Computed values

r2SCAN+D3(BJ) run on trigonal In₂B₂N₃P (#156) finished: V/N = 13.2 Å³ per atom
DFT-LDA run on 1T-titanium(IV) selenide, at 4 gigapascals finished: V/N = 18.6 Å³ per atom; vs measured: TiSe2 (P-3m1) at ambient pressure: volume = 21.80 Å³/atom (diffraction)
PET-OMAD-S (machine-learned potential) run on monoclinic Ag₆STeI₂ (#5), -0.75% strain applied along the [001] axis finished: V/N = 24.8 Å³ per atom
r2SCAN meta-GGA run on Rb2S3 (Cmc21) finished: V/N = 30.7 Å³ per atom; vs measured: volume = 30.28 Å³/atom (diffraction)
DFT (PBEsol) run on monoclinic Al₃PAs₂ (#8) finished: V/N = 22.1 Å³ per atom
MACE-MPA-0+D3(BJ) (machine-learned potential) run on rhombohedral ordered Sc₀.₈Al₀.₂N (#166), ε_biax = +2% in the (0001) plane finished: V/N = 11.0 Å³ per atom
PW91 run on rock-salt sodium bromide (#225), ε_biax = +3% in the (001) plane finished: V/N = 28.5 Å³ per atom; vs measured: unstrained NaBr (Fm-3m): volume = 26.65 Å³/atom (305 K, diffraction)
revPBE+D3(BJ) run on rhombohedral AgAlSSe (#160), ε_biax = +1.5% in the (0001) plane finished: V/N = 22.9 Å³ per atom
PET-OMat-S (machine-learned potential) run on tetragonal ordered Na₀.₅Li₀.₅I₃O₈ (#81), ε_biax = -0.8% in the (100) plane (remark: doubtful: the cells may differ in a second way, such as a distortion that only some of them made, so their differences needn't come from the stated change) finished: V/N = 16.4 Å³ per atom
DFT (PBEsol) run on orthorhombic lanthanum orthotantalate, ε_biax = +3.6% in the (001) plane finished: V/N = 14.1 Å³ per atom; vs measured: unstrained LaTaO4 (Cmc21): volume = 13.63 Å³/atom (diffraction)
MEAM (force field) run on orthorhombic MnFe₂Co₂ (#44), -2% strain applied along the [100] axis finished: V/N = 11.6 Å³ per atom
DFT (PBEsol) run on trigonal ordered Ga₀.₅Al₀.₅P (#156), at 4 gigapascals finished: V/N = 19.4 Å³ per atom
MACE-MPA-0 (machine-learned potential) run on Ni2In-type dicobalt germanide finished: V/N = 11.7 Å³ per atom
DFT (PBE) run on WNi (P4/mmm) finished: V/N = 13.4 Å³ per atom
SevenNet-0 (machine-learned potential) run on Li3LaPBi (P3m1) finished: V/N = 21.3 Å³ per atom
PET-OMAD-S (machine-learned potential) run on hexagonal niobium monophosphide (NbP) (#187) finished: V/N = 15.5 Å³ per atom
PET-OMat-S (machine-learned potential) run on cubic ordered Al₀.₇₅Ga₀.₂₅P (#215), ε_biax = +1.6% in the (111) plane finished: V/N = 21.4 Å³ per atom
optB86b-vdW run on VWGe2Si2 (P4/mmm), +1% biaxial strain in the (001) plane finished: V/N = 14.4 Å³ per atom
DFT (PBEsol) run on CuInW2O8 (C2/c) finished: V/N = 11.5 Å³ per atom; vs measured: volume = 11.68 Å³/atom (diffraction)
SevenNet-l3i5 (machine-learned potential) run on Pb2HfNbO6 (P4/mmm) finished: V/N = 14.2 Å³ per atom
DFT (PBEsol) run on monoclinic Nb₂TiWO₈ (#8), +0.75% strain applied along the [001] axis finished: V/N = 12.5 Å³ per atom
DFT (PBEsol) run on hexagonal Ti₂P (#189) finished: V/N = 14.3 Å³ per atom
GFN1-xTB (tight binding) run on trigonal ordered Sn₀.₅Ge₀.₂₅Si₀.₂₅ (#156), at 1.5 gigapascals finished: V/N = 27.4 Å³ per atom
DFT (PBE) run on rhombohedral Na₂BiVO₆ (#146) finished: V/N = 12.4 Å³ per atom
MACE-MPA-0+D3(BJ) (machine-learned potential) run on Ba2SrTi3O9 (Pm), -1.2% biaxial strain in the (001) plane finished: V/N = 12.6 Å³ per atom
PBE+D3(BJ) run on trigonal ordered InTe₀.₂₅Se₀.₂₅S₀.₅ (#156), P3m1 configuration, 25% heteroatomic pairs finished: V/N = 29.3 Å³ per atom
PET-OMAD-S (machine-learned potential) run on hexagonal Zr₃Al₃C₅ (#194) finished: V/N = 12.0 Å³ per atom
DFT (PBE) run on hexagonal Cu₇Al₂Ga₂ (#187) finished: V/N = 13.7 Å³ per atom
r2SCAN meta-GGA run on In3GaS6 (R3), -1.5% biaxial strain in the (0001) plane finished: V/N = 20.9 Å³ per atom
PBE+U run on hexagonal Rb₃Fe₂ZnF₉ (#194) finished: V/N = 15.7 Å³ per atom
PET-OMat-S (machine-learned potential) run on rhombohedral TiVO₃ (#148) finished: V/N = 11.0 Å³ per atom
optB88-vdW run on tetragonal SbTe₄ (#124) finished: V/N = 34.6 Å³ per atom